Calculations on NiTa2O6 (space group P42/mnm) with harmonic phonons (r²SCAN+U, with PBEsol+U's Born charges) yield a r2SCAN+U frequency of the lowest zone-center optical mode (imaginary reported as negative) of 28 1/cm, an ω_max(Γ) (r2SCAN+U, no LO-TO splitting) of 886 1/cm, a r2SCAN+U frequency of the lowest cell-doubling zone-boundary phonon (imaginary modes listed as negative) of 23 1/cm, an imaginary soft-mode frequency from r2SCAN with a Hubbard U correction (most negative value, 0 if none) of 0 1/cm, an upper limit of the r²SCAN+U phonon spectrum of 886 1/cm and a centroid of the r2SCAN+U phonon DOS of 367 1/cm. Calculations on monoclinic CaV(PO4)2 (space group C2/m) with harmonic phonons (r²SCAN+U, with PBEsol+U's Born charges) yield a r2SCAN+U frequency of the lowest zone-center optical mode (imaginary reported as negative) of 20 1/cm, an ω_max(Γ) (r2SCAN+U, no LO-TO splitting) of 1199 1/cm, a r2SCAN+U frequency of the lowest cell-doubling zone-boundary phonon (imaginary modes listed as negative) of -63 1/cm, an imaginary soft-mode frequency from r2SCAN with a Hubbard U correction (most negative value, 0 if none) of -63 1/cm and an upper limit of the r²SCAN+U phonon spectrum of 1208 1/cm. Calculations on cubic Rb2NaCeF6 (space group Fm-3m) with harmonic phonons (r²SCAN+U, with PBEsol+U's Born charges) yield a r2SCAN+U frequency of the lowest zone-center optical mode (imaginary reported as negative) of -74 1/cm, an ω_max(Γ) (r2SCAN+U, no LO-TO splitting) of 485 1/cm, a r2SCAN+U frequency of the lowest cell-doubling zone-boundary phonon (imaginary modes listed as negative) of -71 1/cm, an imaginary soft-mode frequency from r2SCAN with a Hubbard U correction (most negative value, 0 if none) of -74 1/cm and an upper limit of the r²SCAN+U phonon spectrum of 485 1/cm. With harmonic phonons (r²SCAN+U, with PBEsol+U's Born charges), we obtain for monoclinic CaVSiO5 (space group P21/c) a r2SCAN+U frequency of the lowest zone-center optical mode (imaginary reported as negative) of 75 1/cm, an ω_max(Γ) (r2SCAN+U, no LO-TO splitting) of 1012 1/cm, a r2SCAN+U frequency of the lowest cell-doubling zone-boundary phonon (imaginary modes listed as negative) of 50 1/cm, an imaginary soft-mode frequency from r2SCAN with a Hubbard U correction (most negative value, 0 if none) of 0 1/cm, an upper limit of the r²SCAN+U phonon spectrum of 1024 1/cm and a centroid of the r2SCAN+U phonon DOS of 441 1/cm. With harmonic phonons (r²SCAN+U, with PBEsol+U's Born charges), we obtain for orthorhombic Co2As2O5 (space group Pccn) a r2SCAN+U frequency of the lowest zone-center optical mode (imaginary reported as negative) of 53 1/cm, an ω_max(Γ) (r2SCAN+U, no LO-TO splitting) of 735 1/cm, a r2SCAN+U frequency of the lowest cell-doubling zone-boundary phonon (imaginary modes listed as negative) of 33 1/cm, an imaginary soft-mode frequency from r2SCAN with a Hubbard U correction (most negative value, 0 if none) of 0 1/cm, an upper limit of the r²SCAN+U phonon spectrum of 738 1/cm and a centroid of the r2SCAN+U phonon DOS of 317 1/cm. Calculations on monoclinic ZnNiSi2O6 (space group C2/c) with harmonic phonons (r²SCAN+U, with PBEsol+U's Born charges) yield a r2SCAN+U frequency of the lowest zone-center optical mode (imaginary reported as negative) of 112 1/cm, an ω_max(Γ) (r2SCAN+U, no LO-TO splitting) of 1066 1/cm, a r2SCAN+U frequency of the lowest cell-doubling zone-boundary phonon (imaginary modes listed as negative) of 40 1/cm, an imaginary soft-mode frequency from r2SCAN with a Hubbard U correction (most negative value, 0 if none) of 0 1/cm, an upper limit of the r²SCAN+U phonon spectrum of 1120 1/cm and a centroid of the r2SCAN+U phonon DOS of 471 1/cm. Calculations on CuMnO2 (space group C2/m) with harmonic phonons (r²SCAN+U, with PBEsol+U's Born charges) yield a r2SCAN+U frequency of the lowest zone-center optical mode (imaginary reported as negative) of 128 1/cm, an ω_max(Γ) (r2SCAN+U, no LO-TO splitting) of 681 1/cm, a r2SCAN+U frequency of the lowest cell-doubling zone-boundary phonon (imaginary modes listed as negative) of 45 1/cm, an imaginary soft-mode frequency from r2SCAN with a Hubbard U correction (most negative value, 0 if none) of 0 1/cm, an upper limit of the r²SCAN+U phonon spectrum of 710 1/cm and a centroid of the r2SCAN+U phonon DOS of 339 1/cm. Measurements on it find a highest zone-centre phonon of 679 cm⁻¹ (powder, Raman scattering at room temperature). Calculations on Sc3VO6 (space group R-3) with harmonic phonons (r²SCAN+U, with PBEsol+U's Born charges) yield a r2SCAN+U frequency of the lowest zone-center optical mode (imaginary reported as negative) of 150 1/cm, an ω_max(Γ) (r2SCAN+U, no LO-TO splitting) of 697 1/cm, a r2SCAN+U frequency of the lowest cell-doubling zone-boundary phonon (imaginary modes listed as negative) of 105 1/cm, an imaginary soft-mode frequency from r2SCAN with a Hubbard U correction (most negative value, 0 if none) of 0 1/cm, an upper limit of the r²SCAN+U phonon spectrum of 720 1/cm and a centroid of the r2SCAN+U phonon DOS of 371 1/cm. Calculations on orthorhombic KV3O7 (space group Pmmn) with harmonic phonons (r²SCAN+U, with PBEsol+U's Born charges) yield a r2SCAN+U frequency of the lowest zone-center optical mode (imaginary reported as negative) of 68 1/cm, an ω_max(Γ) (r2SCAN+U, no LO-TO splitting) of 1072 1/cm, a r2SCAN+U frequency of the lowest cell-doubling zone-boundary phonon (imaginary modes listed as negative) of 26 1/cm, an imaginary soft-mode frequency from r2SCAN with a Hubbard U correction (most negative value, 0 if none) of 0 1/cm, an upper limit of the r²SCAN+U phonon spectrum of 1086 1/cm and a centroid of the r2SCAN+U phonon DOS of 389 1/cm.